Computed values

Within r2SCAN+U+rVV10, WRb2OF6 [Cm] is found to have a shear modulus μ of 3 GPa and a modulus of elasticity in tension of 7 GPa.
Zn3MgSb8O16 [C222] was studied in DFT-HSE06, where its theoretical bandgap energy equals 3.47 eV.
Ta7ZrHgAg7O24 [R3] was studied in r2SCANh, where its ε_inf equals 5.36, its wavenumber of the lowest optical phonon at the Γ point equals 48 cm⁻¹ and its highest Γ-point phonon frequency including LO–TO splitting equals 923 cm⁻¹.
monoclinic hafnium(IV) oxide was studied in PBE0, where its V/N equals 11.6 Å3/atom. As measured, it has a volume of 11.53 Å³/atom (diffraction).
Tc3Mo3NaTe3Se5 [R3] was studied in r2SCAN with spin-orbit coupling, where its r2SCAN+SOC band gap equals 0.91 eV.
HfAl4C4 [R-3m] was studied in DFT-r2SCAN, where its compression modulus equals 188 GPa.
Mg2BC [R3m] was studied in phonons alone in PBEsol, at 300 K, where its electron mean free path at room temperature equals 12.3 nm.
Within r2SCAN+rVV10, Rb7Na3Er4(IO3)F21 [R3] is found to have a V/N of 17.1 Å3/atom.
A (102)-oriented surface of BiAl2As [I-42d] was studied in r2SCAN+rVV10, where its γ_surf equals 0.74 J/m2.
Within G0W0 from r2SCAN, with spin-orbit coupling where it matters, averaged at 300 K, over all directions, TaBa2TlO6 [Fm-3m] is found to have a mean G₀W₀ electron effective mass of 0.34 m_e.
CdOs5Ti6 [P4/mmm] was studied in DFT-r2SCAN, where its V/N equals 15.2 Å3/atom.
Within DFT-r2SCAN, Rh5Ga3O12 [R3] is found to have a ΔEf of -1.31 eV per atom.
AcMgSb2 [Pbcm] was studied in DFT-r2SCAN, where its root-mean-square band velocity at EF equals 8.01 10⁵ m/s, its ωp,a equals 0.80 eV, its plasma frequency along the b axis equals 1.10 eV, its c-axis plasma frequency equals 4.92 eV and its ratio of the largest to the intermediate plasma frequency (r2SCAN) equals 4.5.
Within phonons at Γ and the response to a field (r2SCAN+rVV10), Ga2BiGe4SbTe12 [P1] (temperature: 600, bands: hse06, carriers: holes, doping: 19) is found to have a DC dielectric constant specified in the AMSET settings of 29.2 and an effective polar-optical-phonon (POP) energy of 16 meV.
Within DFT-PBEsol, a (321)-oriented surface of Tc5Si3 [I4/mcm] is found to have an E_vac − EF of 4.67 eV.
The (211) surface of ScMgAl2 [P4/mmm] was studied in DFT-r2SCAN, where its E_vac − EF equals 3.77 eV.
A (11-24)-oriented surface of NiAs-type manganese monoselenide was studied in DFT-r2SCAN, where its ionization energy equals 5.02 eV.
Within DFT-r2SCAN, AlCd2NaTe4 [I-42m] is found to have a mass density of 4.69 g cm⁻³, an energy above the convex hull of competing phases of 15 meV per atom and an E_coh per atom of 2.67 eV per atom.
Within r2SCAN+rVV10, a (010)-oriented surface of MoWHf4Te4 [Cmmm] is found to have an E_vac − EF of 3.92 eV.
Within DFT-r2SCAN, ScY2Rb3Se3S3 [C2/m] is found to have a compression modulus of 44 GPa.
Zn2NiW3C [Fd-3m] was studied in DFT-r2SCAN, where its ΔEf equals -0.01 eV per atom.
Within DFT-r2SCAN, GeTe2 [I-42d] is found to have a magnetic moment per atom of 0.00 μB per atom.
Be3ZnTe4 [P-43m] (temperature: 300) was studied in r2SCAN+rVV10, where its lattice thermal conductivity along the most conductive direction at room temperature (BTE, r2SCAN) equals 26.07 W/(m K), its average lattice thermal conductivity κL at room temperature without isotope scattering (Boltzmann transport equation, r2SCAN) equals 29.65 W/(m K), its τ_4ph⁻¹/τ_tot⁻¹ for heat-carrying modes (r2SCAN-BTE, T = 300 K) equals 8.7 %, its phonon mean-free-path at a normalised accumulated thermal conductivity of 0.5 at room temperature (Peierls–Boltzmann equation, r²SCAN) equals 150.9 nm, its lattice thermal conductivity along the a axis at room temperature from the Boltzmann transport equation with r2SCAN equals 26.07 W/(m K) and its κ_lat,b (300 K, BTE, r2SCAN) equals 26.07 W/(m K).
Within DFT-r2SCAN, a (10-2)-oriented surface of LaHfZr4GeNbO16 [P2_1] is found to have a γ_surf of 1.54 J/m2.